Simulation summary

With rev-vdW-DF2, we obtain for SnBr4 (tin tetrabromide) (P2_1/c) an electron band mass of 0.60 mₑ.

With PBE, we obtain for GaSc4InN6 (C2/m) a reciprocal of the direction-averaged inverse hole effective mass of 0.551 mₑ.

Calculations on ordered W0.75Mo0.25S0.5Se1.5 (P3m1) (-1.6% biaxial strain in the (0001) plane) with GFN1-xTB (tight binding) (remark: doubtful) yield a reciprocal of the direction-averaged inverse hole effective mass of 1.225 mₑ.

With LDA, we obtain for YInAl2O6 (R32) (-1% biaxial strain in the (0001) plane) a computed VBM–CBM gap of 2.20 eV.

With SevenNet-l3i5 (machine-learned potential), we obtain for BaLiTeF (P4/nmm) a ΔH_f of -2.33 eV/atom.

With PBEsol, we obtain for In2AlN2As (Pm) an average distance from the As site to its 4 nearest neighbors of 2.494 Å.

Calculations on Hf2WTiO8 (Cmm2) with PET-OMat-S (machine-learned potential) (remark: without LO-TO splitting) yield a highest phonon wavenumber at q = 0 (without LO–TO splitting) of 758 cm⁻¹.

Calculations on YSc2In2N5 (Immm) (+1.6% biaxial strain in the (001) plane, other dimensions held) with PBE yield an energy difference ΔE with respect to the unstrained lattice of 8.237 meV/atom and an average in-plane stress (tensile positive) of 6.215 GPa.

Calculations on AgAuY2O4 (P-6m2) with MACE-MPA-0 (machine-learned potential) yield a ΔH_f of -2.38 eV/atom.

With PBEsol, we obtain for FePtNi6 (P4/mmm) a ΔH_f of -0.07 eV/atom.

With PBE+U, we obtain for KNaCrF6 (P63mc) a magnetization M of 0.22 Bohr magnetons per atom.

With PW91, we obtain for InAlO3 (R32) an electron band mass of 0.27 mₑ.

With r2SCAN, we obtain for MgZn3SSe3 (Pm) (+1% biaxial strain in the (001) plane) a longest S bond length in the first coordination shell of 2.473 Å and a lattice strain perpendicular to the (001) planes of -1.327 %.

Calculations on CdMg3O4 (P3m1) (+5.4% shear strain between [0001] and [11-20]) with HSE06@PBE yield a computed smallest direct gap of 2.559 eV.

Calculations on H2InFeO4 (Pm) with PBE+U (remark: doubtful) yield an electron band mass of 4.97 mₑ.

Calculations on MnPtGa (P6_3/mmc) (-1.6% biaxial strain in the (0001) plane) with optB86b-vdW yield a DOS within ~0.2 eV of E_F of 0.622 states/eV per atom, a spin polarization P close to the Fermi level of -34.37 %, a largest on-site spin moment of 3.275 μ_B, an energy difference ΔE with respect to the unstrained lattice of 9.134 meV/atom and an average in-plane stress (tensile positive) of -6.208 GPa.

Calculations on cubic gallium(III) nitride with GW (G₀W₀@LDA) yield a computed smallest direct gap of 3.279 eV. When GaN (F-43m) is measured, the band gap is 3.3 eV (zincblende, low temperature).

With MACE-MPA-0 (machine-learned potential), we obtain for LaPd2Al3 (P6/mmm) an arithmetic mean of the Voigt and Reuss shear moduli of 46.92 GPa, a Hill Young's modulus E_H of 120.2 GPa, an elastic constant C11 of 140.3 GPa, an elastic constant C12 of 56.87 GPa, an elastic constant C13 of 66.92 GPa and an elastic constant C33 of 167.8 GPa.

With LDA, we obtain for a freestanding sheet of ordered SnS1.5Se0.5 (+1.5% uniaxial strain along a shortest lattice vector) an ionization energy of 6.46 eV.

Calculations on La4Y2O9 (C2/m) (-1.5% biaxial strain in the (001) plane) with r2SCAN yield an a of 13.52 Å, a length of lattice vector b of 3.790 Å, a cell length c of 9.003 Å, a density of 6.452 g/cm3, a mean distance to the closest neighbouring atom of 2.323 Å and a shortest La–X distance (X in the first shell) of 2.331 Å.

With PBEsol, we obtain for PtPd3Ni2Si3 (Amm2) a cell volume per atom of 13.0 Å3/atom.

Calculations on Pd3Bi2S2 (R-3m) (+1.2% shear strain between [0001] and [1-100]) with PBEsol yield a mean distance to the closest neighbouring atom of 2.484 Å, a shortest Bi–X distance (X in the first shell) of 2.818 Å and a longest Bi bond length in the first coordination shell of 3.026 Å.

Calculations on a freestanding sheet of ordered Hf0.5Zr0.5Se3 (+3% biaxial strain in its plane) with r2SCAN yield a computed VBM–CBM gap of 0.85 eV.

Calculations on shandite-type Rh3Pb2Se2 with r2SCAN yield an a of 5.774 Å, a cell length c of 14.62 Å, a density of 10.39 g/cm3 and a mean distance to the closest neighbouring atom of 2.568 Å. When it is measured, a = 5.724 Å (X-ray diffraction) and the density is 10.63 g/cm³ (experimental density).

With PW91, we obtain for rutile tantalum dioxide (P4_2/mnm) a DOS within ~0.2 eV of E_F of 0.395 states/eV per atom.

Calculations on a sheet of BiSbS3 (+3% biaxial strain in its plane) with PBE yield a reciprocal of the direction-averaged inverse hole effective mass of 1.167 mₑ, an energy difference ΔE with respect to the unstrained lattice of 13.60 meV/atom and an average in-plane stress σ_2D (+ tensile, − compressive) of 2.548 N/m.

Calculations on Sn3SeTe2 (C2/m) with r2SCAN yield a ΔH_f of -0.30 eV/atom.

With r2SCAN, we obtain for ordered InP0.4As0.6 (Imm2) (-0.75% biaxial strain in the (010) plane) an energy difference ΔE with respect to the unstrained lattice of 1.200 meV/atom and an average in-plane stress (tensile positive) of -0.928 GPa.

Calculations on lithium niobite (LiNbO2) (+3% biaxial strain in the (0001) plane, other dimensions held) with GW (G₀W₀@PBEsol) yield a computed VBM–CBM gap of 2.15 eV.

With PBEsol, we obtain for a freestanding sheet of ScSbSeTe2 (+2% biaxial strain in its plane) (remark: without LO-TO splitting) a highest phonon wavenumber at q = 0 (without LO–TO splitting) of 240 cm⁻¹.

Calculations on Gd2LaNi4P4 (Immm) with PBE+U yield a cell volume per atom of 16.5 Å3/atom.

With PET-MAD-S 1.6 (machine-learned potential), we obtain for fcc gallium an arithmetic mean of the Voigt and Reuss shear moduli of 1.39 GPa, a Hill Young's modulus E_H of 4.13 GPa and a Poisson's ratio (Voigt–Reuss–Hill average) of 0.485. As measured, Ga (Cmce) has a Poisson's ratio of 0.235. As measured, Ga (pseudotetragonal, Cmce) has a shear modulus of 37.5 GPa (273 K) and a Young's modulus of 92.6 GPa (273 K).